DFT results

[PET-MAD-S 1.6 (machine-learned potential)] Cs2LiGaI6 (P4/mmm): G_VRH = 8.50 GPa, Young's modulus (Voigt–Reuss–Hill average) = 21.29 GPa, C11 = 31.38 GPa, C12 = 7.88 GPa, C13 = 7.33 GPa, C33 = 22.68 GPa
[AM05] galena (lead sulfide): G_VRH = 33.33 GPa, Young's modulus (Voigt–Reuss–Hill average) = 84.22 GPa, C11 = 145.9 GPa, C12 = 16.07 GPa, C44 = 20.59 GPa [expt.: shear modulus = 27.9 GPa (isotropic average of measured elastic constants), Young's modulus = 83.3 GPa (galena), C11 = 127 GPa (galena, single crystal, 298 K), C12 = 29.8 GPa (cubic), C44 = 25 GPa (galena, single crystal, 298 K)]
[MACE-MPA-0 (machine-learned potential)] VTiSi2 (P2_1/m, #11): G_VRH = 95.61 GPa, Young's modulus (Voigt–Reuss–Hill average) = 236.4 GPa
[PET-MAD-S 1.6+D3(BJ) (machine-learned potential)] calcium nitride fluoride (Ca2NF) (P-3m1, #164): G_VRH = 33.76 GPa, Young's modulus (Voigt–Reuss–Hill average) = 87.87 GPa, C11 = 149.9 GPa, C12 = 49.06 GPa, C13 = 19.96 GPa, C33 = 186.0 GPa
[PET-OMAD-S (machine-learned potential)] rock-salt zirconium nitride (Fm-3m, #225): G_VRH = 134.1 GPa, Young's modulus (Voigt–Reuss–Hill average) = 339.1 GPa, C11 = 530.4 GPa, C12 = 94.75 GPa, C44 = 95.86 GPa, νH = 0.265 [expt.: shear modulus = 153 GPa (rock salt, average shear modulus), Young's modulus = 510 GPa (fcc), C11 = 471 GPa (rock salt), C12 = 88 GPa (295 K, neutron scattering), C44 = 138 GPa (rock salt), Poisson's ratio = 0.26]
[DFT-r2SCAN] yttrium orthoaluminate (YAlO3) (R32, #155): G_VRH = 81.25 GPa, Young's modulus (Voigt–Reuss–Hill average) = 213.0 GPa, C11 = 333.6 GPa, C12 = 160.0 GPa, C13 = 124.2 GPa
[PET-OMAD-S (machine-learned potential)] ZrGeSi4N8 (R3m, #160): G_VRH = 177.2 GPa, Young's modulus (Voigt–Reuss–Hill average) = 430.5 GPa, C11 = 526.3 GPa, C12 = 124.4 GPa, C13 = 118.7 GPa, C33 = 491.8 GPa
[DFT-PBEsol] BaAlBO3F2 (P-62c): G_VRH = 40.41 GPa, Young's modulus (Voigt–Reuss–Hill average) = 103.1 GPa, C11 = 156.9 GPa, C12 = 78.70 GPa, C13 = 40.03 GPa
[PET-OMAD-S (machine-learned potential)] PdAuIn8 (C222, #21): G_VRH = 6.63 GPa, Young's modulus (Voigt–Reuss–Hill average) = 19.15 GPa, νH = 0.444, isotropic aggregate VP = 2.769 km/s, polycrystalline transverse sound velocity = 0.877 km/s, θD from the mean sound velocity = 103.8 K
[DFT-PBE] cadmium sulfide (CdS) (Fm-3m, #225), in the MnS lattice: G_VRH = 53.18 GPa, Young's modulus (Voigt–Reuss–Hill average) = 143.3 GPa, C11 = 290.8 GPa, C12 = 88.83 GPa, C44 = 33.59 GPa [expt.: unstrained CdS (P63mc): Young's modulus = 45 GPa; unstrained CdS (hexagonal, P63mc): shear modulus = 15 GPa (polycrystal, 293 K)]
[EAM (force field)] NiCu4 (R-3m, #166): G_VRH = 57.49 GPa, Young's modulus (Voigt–Reuss–Hill average) = 151.0 GPa, C11 = 236.3 GPa, C12 = 96.50 GPa, C13 = 75.92 GPa, C33 = 245.4 GPa
[DFT (LDA)] β-mercury sulfide, in the CdS lattice: G_VRH = 11.51 GPa, Young's modulus (Voigt–Reuss–Hill average) = 33.02 GPa, C11 = 91.47 GPa, C44 = 18.32 GPa, polycrystalline transverse sound velocity = 1.196 km/s, θD from the mean sound velocity = 140.4 K [expt.: unstrained HgS (cinnabar, P3121): transverse speed of sound = 1.27 km/s; unstrained HgS (cubic, F-43m): C44 = 26.4 GPa; unstrained HgS (phase not stated): Debye temperature = 152 K (calorimetric, extrapolated to 0 K); unstrained HgS (β, F-43m): C11 = 81.3 GPa (300 K)]
[EAM (force field)] FePtPd (Imm2, #44): G_VRH = 63.82 GPa, Young's modulus (Voigt–Reuss–Hill average) = 175.6 GPa, νH = 0.376, isotropic aggregate VP = 4.681 km/s, polycrystalline transverse sound velocity = 2.086 km/s, θD from the mean sound velocity = 294.4 K
[MACE-MPA-0 (machine-learned potential)] BaSrPb2O6 (P4/mmm, #123): G_VRH = 52.43 GPa, Young's modulus (Voigt–Reuss–Hill average) = 135.0 GPa, C11 = 206.6 GPa, C12 = 55.86 GPa, C13 = 54.31 GPa, C33 = 209.1 GPa
[MACE-MPA-0 (machine-learned potential)] Ba2SrHf3O9 (Pmm2, #25): G_VRH = 96.08 GPa, Young's modulus (Voigt–Reuss–Hill average) = 239.9 GPa, νH = 0.248, isotropic aggregate VP = 6.036 km/s, polycrystalline transverse sound velocity = 3.493 km/s, θD from the mean sound velocity = 471.8 K
[PET-MAD-S 1.6 (machine-learned potential)] CdAlInTe4 (I-4): G_VRH = 16.04 GPa, Young's modulus (Voigt–Reuss–Hill average) = 40.24 GPa, C11 = 40.03 GPa, C12 = 20.33 GPa, C13 = 21.02 GPa, C33 = 40.90 GPa